{"formula": "rhombohedral ordered Ga0.6Al0.4As", "sg": "R3m", "xc": "DFT (PBEsol)", "volume per atom [A^3/atom]": 23}
{"formula": "1T-HfSe2", "case": "under biaxial strain of +3% in the (0001) plane", "xc": "DFT-LDA", "volume per atom [A^3/atom]": 24}
{"formula": "cubic Li2NaBi", "sg": "Fm-3m", "xc": "DFT (PBE)", "volume per atom [A^3/atom]": 21}
{"formula": "κ-Fe3AlC", "sg": "Pm-3m", "xc": "rev-vdW-DF2", "volume per atom [A^3/atom]": 10}
{"formula": "rhombohedral ordered Ga1.5Al0.5O3", "sg": "R32", "case": "R32 configuration, 50% heteroatomic pairs", "xc": "GFN1-xTB (tight binding)", "volume per atom [A^3/atom]": 10}
{"formula": "AlN", "sg": "F-43m", "case": "-1.6% biaxial strain in the (110) plane", "xc": "DFT (PBE)", "volume per atom [A^3/atom]": 10, "measured": "unstrained AlN (P63mc): volume 10.43 Å³/atom (diffraction)"}
{"formula": "cubic MnPt", "sg": "Pm-3m", "xc": "SevenNet-l3i5 (machine-learned potential)", "remark": "not the ground state", "volume per atom [A^3/atom]": 15, "measured": "MnPt (P4/mmm): volume 14.66 Å³/atom (diffraction)"}
{"formula": "orthorhombic InCuO", "sg": "Cmme", "case": "under an applied pressure of 5 GPa", "xc": "SevenNet-l3i5 (machine-learned potential)", "remark": "doubtful: it relaxed to a cell whose proportions differ from the given one's by over 8%", "volume per atom [A^3/atom]": 14}
{"formula": "hexagonal HfMoCN", "sg": "P-6", "case": "under an applied pressure of 8 GPa", "xc": "DFT (PBEsol)", "volume per atom [A^3/atom]": 11}
{"formula": "cubic Ti", "sg": "Fm-3m", "xc": "PET-OMat-S (machine-learned potential)", "volume per atom [A^3/atom]": 17, "measured": "Ti (P63/mmc): volume 17.66 Å³/atom (diffraction)"}
{"formula": "MgZn7O8", "sg": "R3m", "case": "-0.5% biaxial strain in the (10-10) plane", "xc": "PET-OMAD-S (machine-learned potential)", "volume per atom [A^3/atom]": 12}
{"formula": "CuAlTe2", "sg": "P3m1", "case": "-2% biaxial strain in the (0001) plane", "xc": "DFT (PBE)", "volume per atom [A^3/atom]": 28}
{"formula": "tetragonal FeZnO2", "sg": "P4mm", "xc": "r²SCAN+rVV10", "remark": "doubtful: it relaxed to a cell whose proportions differ from the given one's by over 8%", "volume per atom [A^3/atom]": 13}
{"formula": "TaW3Se4Te4", "sg": "P3m1", "xc": "r²SCAN+rVV10", "volume per atom [A^3/atom]": 23}
{"formula": "Hg2BiBr", "sg": "P3m1", "xc": "DFT (PBE)", "volume per atom [A^3/atom]": 35}
{"formula": "orthorhombic InGaSTe", "sg": "Fmmm", "case": "under an applied pressure of 3 GPa", "xc": "DFT-LDA", "remark": "doubtful: the k-mesh, or the interpolation on it, may be too coarse", "volume per atom [A^3/atom]": 23}